crystal	symmetry	system	functional	remark	result	expt.
Pt2ZrS2Se4	#8	-	HSE06+D3	-	lattice constant a 18.30 Å; lattice constant b 3.667 Å; lattice constant c 5.894 Å; density 7.235 g/cm³; mean distance to the nearest neighbour 2.469 Å; β of the conventional cell 90.91 °	-
Zn4HgCd3Se8	#160	-	DFT (PBEsol)	-	volume 25.3 Å³ per atom	-
Ga4CuIr3La2	#115	ε_biax = +1% in the (110) plane	HSEsol	-	calculated band gap 0.00 eV	-
PbRu2Y3	#123	-	HSE06 hybrid DFT	-	formation energy -0.52 eV per atom	-
Al3Ni3RuTi	#38	under uniaxial strain of +1.6% in the [100] direction	MS0	-	calculated band gap 0.00 eV	-
CH4P2S	#18	at 0.5 GPa	rev-vdW-DF2	-	calculated smallest direct gap 1.403 eV	-
BiY4Sb3	#65	-	DFT (PBEsol)	-	formation energy -1.14 eV per atom	-
Pt4Sr2Si3	#119	ε_biax = -2% in the (100) plane	r2SCAN-L	-	density of states within about 0.2 eV of the Fermi level 0.611 states/eV per atom	-
In2Co2Rh4BC	#139	-	DFT (PBEsol)	-	net magnetic moment 0.09 μB per atom	-
Ir4MnGe6	#121	at the lattice parameters of MnCo4Ge6	DFT (PBEsol)	-	calculated band gap 0.00 eV	-
Ti4Sn3SrO12	#38	at 16 GPa	DFT (PBEsol)	-	hole mass (harmonic mean over directions) 0.473 m_e	-
In2VF6	C2/m	spins alternating (001) planes	BEEF-vdW	-	calculated band gap 0.00 eV	-
Zn3Pd5	#65	ε_biax = -3% in the (010) plane	r2SCAN meta-GGA	-	longest distance from Pd to its first shell of neighbours 2.966 Å; strain normal to the (010) plane 3.534 %	-
HgTa3	#223	-	vdW-DF-cx	-	lowest optical phonon at the zone centre (negative if imaginary) 68.96 cm⁻¹	-
Lu2Sc3GaN6	Pm	-	PET-OMAD-S (machine-learned potential)	without LO-TO splitting	highest zone-center phonon frequency 643 cm⁻¹	-
Pb3Ge3Si2	R3m	-	PET-OMat-S (machine-learned potential)	-	lowest optical phonon at the zone centre (negative if imaginary) 12.54 cm⁻¹	-
Sb2CuCS2	#156	-	PBEsol+DMFT	-	calculated band gap 0.00 eV	-
Al8PAs3Sb4	#5	under uniaxial strain of +0.75% in the [010] direction	r2SCAN meta-GGA	-	calculated band gap 1.52 eV	-
Zn8Mg	#139	-	DFT (PBEsol)	-	calculated band gap 0.00 eV	-
C8H4N2	P21/c	at 4.5 GPa	HSE06+D3	-	volume 9.2 Å³ per atom	C8H4N2 (P21/c) at ambient pressure: volume 11.77 Å³/atom (293 K, diffraction)
W2As2Se	R-3m	-	r2SCAN+D3(BJ)	-	volume 17.7 Å³ per atom	-
Mg3AuCa	#107	-	HSE12+SOC	-	density of states within about 0.2 eV of the Fermi level 0.446 states/eV per atom	-
C5BCl2MnO5	#43	at 3 GPa	SevenNet-0+D3(BJ) (machine-learned potential)	-	volume 14.0 Å³ per atom	C5BCl2MnO5 (Fdd2) at ambient pressure: volume 17.30 Å³/atom (173 K, diffraction)
cubic Laves phase Ni2Hf	-	-	PET-OMat-S (machine-learned potential)	-	shear modulus (Hill average) 69.87 GPa; Young's modulus (Hill average) 184.8 GPa; elastic constant C11 248.3 GPa; elastic constant C12 136.3 GPa; elastic constant C44 80.99 GPa; Poisson's ratio (Hill average) 0.323	-